{"compound": "In4Ga2Se5S", "space_group": "P3m1", "system": "at 2 GPa", "method": "MS-B86bl", "electron band mass [m_0]": 0.12}
{"compound": "Ta2Mn", "space_group": "I4/mmm, No. 139", "method": "HSEsol+SOC", "electronic density of states near the Fermi level (within about 0.2 eV) [states/eV per atom]": 0.255, "mean carrier speed at the Fermi energy [10⁵ m/s]": 7.598}
{"compound": "Mo2Au", "space_group": "I4/mmm, No. 139", "method": "GGA-PBEsol", "formation energy from the elements [eV per atom]": 0.24}
{"compound": "C2H6Zn", "space_group": "P2_1/c, No. 14", "system": "at 6 gigapascals", "method": "rVV10", "remark": "without LO-TO splitting", "highest-frequency Γ mode without LO–TO splitting [1/cm]": 3099}
{"compound": "Cs2In2Bi2S", "space_group": "I4/mmm, No. 139", "method": "PET-MAD-S 1.6 (machine-learned potential)", "formation energy from the elements [eV per atom]": -0.51}
{"compound": "CuMnO2", "space_group": "P-1, No. 2", "system": "-2% uniaxial deformation along [100]", "lab value": "unstrained CuMnO2 (triclinic low-temperature crednerite (C-1 setting), P-1): ordered moment = 3.03 μB (for Mn, 4 K, neutron powder diffraction)", "method": "GGA-PBEsol", "harmonic mean of the directional hole effective masses [m_0]": 1.539, "maximum local spin moment [μ_B]": 3.457, "strain energy per atom [meV per atom]": 2.806, "σ_uniaxial (tensile > 0) [GPa]": -3.832}
{"compound": "CuAs2O4", "space_group": "P42/mbc", "system": "+0.75% biaxial strain in the (110) plane", "method": "r2SCAN+D3(BJ)", "lattice strain Δd/d_0 of the (110) planes [%]": -0.302}
{"compound": "carbon dioxide phase I", "lab value": "volume = 14.82 Å³/atom (150 K, diffraction)", "method": "r2SCAN+D3(BJ)-ATM", "cell volume per atom [Å³ per atom]": 13.9}
{"compound": "VTaMnGe", "space_group": "F-43m, No. 216", "method": "LDA", "cell volume per atom [Å³ per atom]": 13.4}
{"compound": "IrNi5CuAg", "space_group": "Immm", "method": "GGA-PBEsol", "magnetic moment per atom [Bohr magnetons per atom]": 0.16}
{"compound": "Ta5Os", "space_group": "P4/mmm, No. 123", "method": "PBEsol+SOC", "calculated electronic band gap [eV]": 0.00}
{"compound": "Mo2S2SeTe", "space_group": "P3m1", "system": "-3% biaxial strain in the (0001) plane", "method": "MACE-MPA-0+D3(BJ) (machine-learned potential)", "cell volume per atom [Å³ per atom]": 19.0}
{"compound": "Ti5Ir3", "space_group": "Im-3m, No. 229", "method": "HSE06", "formation energy from the elements [eV per atom]": -0.84}
{"compound": "Sc8AsPBi6", "space_group": "Immm, No. 71", "system": "(100) plane strained biaxially by -0.5%", "method": "LDA", "electronic density of states near the Fermi level (within about 0.4 eV) [states/eV per atom]": 0.277}
{"compound": "Rh4Sb4SeS3", "space_group": "R3, No. 146", "system": "(0001) plane strained biaxially by +1.5%", "method": "GLLB-SC", "harmonic mean of the directional hole effective masses [m_0]": 0.364}
{"compound": "C6N12O16", "space_group": "P21/c", "system": "at 2 GPa", "lab value": "C6N12O16 (P21/c): a = 9.667, b = 9.63, c = 9.056 Å (single crystal, 298 K, single-crystal X-ray diffraction, on the paper's own axes)", "method": "HSE06+D3", "cell parameter a [Å]": 9.298, "b [Å]": 9.196, "c lattice constant [Å]": 8.754, "ρ [g/cc]": 2.243, "mean distance to the closest neighbouring atom [Å]": 1.247, "shortest N–neighbor distance in the first coordination shell [Å]": 1.200}
{"compound": "NbSb", "space_group": "P2_13, No. 198", "method": "PET-OMat-S (machine-learned potential)", "bulk modulus [GPa]": 132}
{"compound": "Pt2Si (diplatinum silicide)", "space_group": "I4/mmm, No. 139", "lab value": "a = 3.93, c = 5.92 Å (ZrH2 type), density = 16.268 g/cm³ (X-ray)", "method": "r²SCAN", "cell parameter a [Å]": 3.942, "c lattice constant [Å]": 5.964, "ρ [g/cc]": 14.99, "mean distance to the closest neighbouring atom [Å]": 2.472, "shortest Si–neighbor distance in the first coordination shell [Å]": 2.472, "longest Si bond length in the first coordination shell [Å]": 2.472}
{"compound": "Zn2V3MnO8", "space_group": "R-3m", "method": "BEEF-vdW", "magnetic moment per atom [Bohr magnetons per atom]": 0.71}
{"compound": "C10H8N2", "space_group": "P2_1/c, No. 14", "system": "+2% uniaxial deformation along [001]", "lab value": "unstrained C10H8N2 (P21/c): volume = 10.67 Å³/atom (100 K, diffraction)", "method": "r2SCAN+D3(BJ)", "cell volume per atom [Å³ per atom]": 10.2}
{"compound": "C14H4S12", "space_group": "P-1, No. 2", "method": "r2SCAN+D3(BJ)", "remark": "doubtful", "harmonic mean of the directional hole effective masses [m_0]": 1.513}
{"compound": "MgIn2SeSTe2", "space_group": "Cm, No. 8", "method": "r²SCAN", "cell volume per atom [Å³ per atom]": 31.7}
{"compound": "4H-zinc sulphide", "space_group": "P6_3mc, No. 186", "system": "-1% uniaxial deformation along [1-100]", "lab value": "unstrained ZnS (4-layer polytype, P63mc): volume = 19.81 Å³/atom (diffraction)", "method": "r²SCAN", "cell volume per atom [Å³ per atom]": 19.5}
{"compound": "Fe5PdPt6", "space_group": "Immm", "method": "GGA-PBEsol", "cell volume per atom [Å³ per atom]": 13.7}